{"compound": "VMo₃ (010) surface", "space_group": "Immm, No. 71", "system": "t_film = 6.5 Å", "method": "N12", "remark": "doubtful: it includes the strain energy of another functional's geometry", "specific surface energy [J m-2]": 3.2}
{"compound": "Y₆Al₂C (111) surface", "space_group": "Fm3̄m, No. 225", "system": "t_film = 16.6 Å", "method": "HSE06 hybrid DFT", "remark": "doubtful: it includes the strain energy of another functional's geometry", "specific surface energy [J m-2]": 1.0}
{"compound": "Cu3Au-type PtCu₃", "system": "Lu replacing Pt, 1 out of 8", "method": "vdW-DF2", "remark": "doubtful: it includes the strain energy of another functional's geometry", "energy of substitution [eV]": -0.2}
{"compound": "Pt₅PdCu₄", "space_group": "P4/mmm, No. 123", "method": "DFT (PBEsol)", "average volume per atom [Å³/atom]": 14}
{"compound": "tetragonal YC₂", "experiment": "band gap 0 eV (a metal, no gap)", "method": "r2SCAN meta-GGA", "computed band-gap energy [eV]": 0.0}
{"compound": "YCu4Ga8", "space_group": "C2/m", "system": "Au substituting for Cu, 1 in 8", "method": "r2SCAN+rVV10", "mean density of states in a window of roughly ±0.4 eV centred on EF [states/eV per atom]": 0.272}
{"compound": "Ti₂Fe (100) surface", "space_group": "I4/mmm, No. 139", "system": "t_film = 8.9 Å", "method": "r2SCAN meta-GGA", "remark": "doubtful", "average distance from each atom to its closest neighbor [Å]": 2.538, "height difference between the highest and lowest nuclei in the film [Å]": 7.648, "min. internuclear distance [Å]": 2.479}
{"compound": "Hf₂ZrCN₂", "space_group": "C2/m, No. 12", "system": "O replacing N, 1 out of 10", "method": "DFT (PBEsol)", "energy of substitution [eV]": -1.4}
{"compound": "CsAuZnTe₂", "space_group": "C2/m, No. 12", "system": "Ga replacing Zn, 1 out of 6", "method": "SevenNet-0 (machine-learned potential)", "energy of substitution [eV]": 0.2}
{"compound": "LiTlHgTe₂", "space_group": "C2/m, No. 12", "method": "PET-OMAD-S (machine-learned potential)", "remark": "without LO-TO splitting", "highest phonon wavenumber at q = 0 (without LO–TO splitting) [cm⁻¹]": 298}
{"compound": "W2Mo3S2Se8", "space_group": "Cm", "method": "r2SCAN+D3(BJ)-ATM", "remark": "doubtful", "electron band mass [mₑ]": 0.67}
{"compound": "SrAg₂Te₂", "space_group": "P3̄m1, No. 164", "method": "TASK", "computed band-gap energy [eV]": 2.1}
{"compound": "Ti₂Sn₃Se₁₀", "space_group": "C2/m, No. 12", "system": "freestanding sheet, 1-layer-thick film", "method": "rVV10", "remark": "doubtful", "mean density of states in a window of roughly ±0.2 eV centred on EF [states/eV per atom]": 0.236}
{"compound": "SnWMoS₆", "system": "neutral S vacancy (next to 1 Sn and 2 W) in a sheet, 27-atom simulation cell", "method": "r2SCAN meta-GGA", "VBM depth below vacuum [eV]": 5.6}
{"compound": "vacancy-ordered double perovskite Rb₂SnBr₆", "method": "HSE06 hybrid DFT", "average volume per atom [Å³/atom]": 36}
{"compound": "HfSb", "space_group": "P2₁3, No. 198", "method": "DFT (PBEsol)", "mean density of states in a window of roughly ±0.4 eV centred on EF [states/eV per atom]": 0.400, "isotropic shear modulus μ (Hill approximation) [GPa]": 65.07, "VRH Young's modulus [GPa]": 165.6, "single-crystal elastic constant C11 [GPa]": 240.7, "single-crystal elastic constant C12 [GPa]": 61.65, "single-crystal elastic constant C44 [GPa]": 52.44}
{"compound": "KBr₂ (010) surface", "space_group": "C2/m, No. 12", "system": "t_film = 4.9 Å", "method": "HSE06 hybrid DFT", "electron affinity (EA) [eV]": 3.6}
{"compound": "Mg₂SnSiP₄ (100) surface", "space_group": "I4̄, No. 82", "system": "t_film = 8.7 Å", "method": "N12-SX", "computed band-gap energy [eV]": 1.6}
{"compound": "AgAlO₂ (100) surface", "space_group": "Pna2₁, No. 33", "system": "t_film = 13.4 Å", "method": "rev-vdW-DF2", "VBM depth below vacuum [eV]": 5.5}
{"compound": "Y₂NiAs₂", "space_group": "P6₃/mmc, No. 194", "system": "Er replacing Y, 1 out of 12", "method": "PET-OMat-S (machine-learned potential)", "energy of substitution [eV]": 0.1}
{"compound": "Sn₃GeSSe₇", "space_group": "P3m1, No. 156", "method": "r2SCAN+D3(BJ)", "computed largest Eg near the Fermi energy [eV]": 0.442, "computed energy separation between the highest filled and lowest empty states [eV]": 0.442}
{"compound": "IrSiTe (001) surface", "space_group": "P2₁/c, No. 14", "system": "t_film = 5.8 Å", "method": "r2SCAN meta-GGA", "remark": "doubtful", "vacuum work function [eV]": 4.8}
{"compound": "YAgTeS", "space_group": "Cmm2", "method": "BEEF-vdW", "heat of formation [eV per atom]": -1.1}
{"compound": "Mg₃Cd₃La₈Ge₂", "space_group": "I4/mmm, No. 139", "method": "r2SCAN meta-GGA", "average volume per atom [Å³/atom]": 30}
{"compound": "BaMg₇Al₅", "space_group": "Cm, No. 8", "system": "neutral Al self-interstitial, relative to the pure elements, supercell of 26 atoms", "method": "HSE06 hybrid DFT", "remark": "doubtful: it includes the strain energy of another functional's geometry", "formation enthalpy [eV]": 1.3}
{"compound": "Sr₂MnO₃Cl (100) surface", "space_group": "P4/nmm, No. 129", "system": "t_film = 9.6 Å", "method": "r2SCAN meta-GGA", "net spin moment [μB per atom]": 0.6}
{"compound": "CoAg₂Al₂ (112̄0) surface", "space_group": "R3m, No. 160", "system": "t_film = 8.4 Å", "method": "r2SCAN meta-GGA", "net spin moment [μB per atom]": 0.3}
{"compound": "SrMg₂InSn", "space_group": "I4mm, No. 107", "method": "HISS", "computed band-gap energy [eV]": 0.0}
{"compound": "Fe₂Ir₃Zn", "space_group": "P4/mmm, No. 123", "method": "DFT (PBEsol)", "mean density of states in a window of roughly ±0.2 eV centred on EF [states/eV per atom]": 0.908, "near-EF spin polarization [%]": 2.64, "maximum local spin moment [Bohr magnetons]": 1.760}
{"compound": "Ba2AuCu", "space_group": "R3m", "system": "(11-20) surface, 6.8 Å film", "method": "HSE06 hybrid DFT", "mean density of states in a window of roughly ±0.2 eV centred on EF [states/eV per atom]": 0.523}
{"compound": "MgLi₂SiSTe₃", "space_group": "Cm, No. 8", "method": "PET-OMAD-S+D3(BJ) (machine-learned potential)", "Debye temperature from elastic constants [K]": 190.6}
{"compound": "Cd3ZnSTe3", "space_group": "R3m", "system": "(11-20) surface, 8.8 Å film", "method": "r2SCAN+D3(BJ)-ATM+SOC", "remark": "doubtful: it includes the strain energy of another functional's geometry", "specific surface energy [J m-2]": 0.3}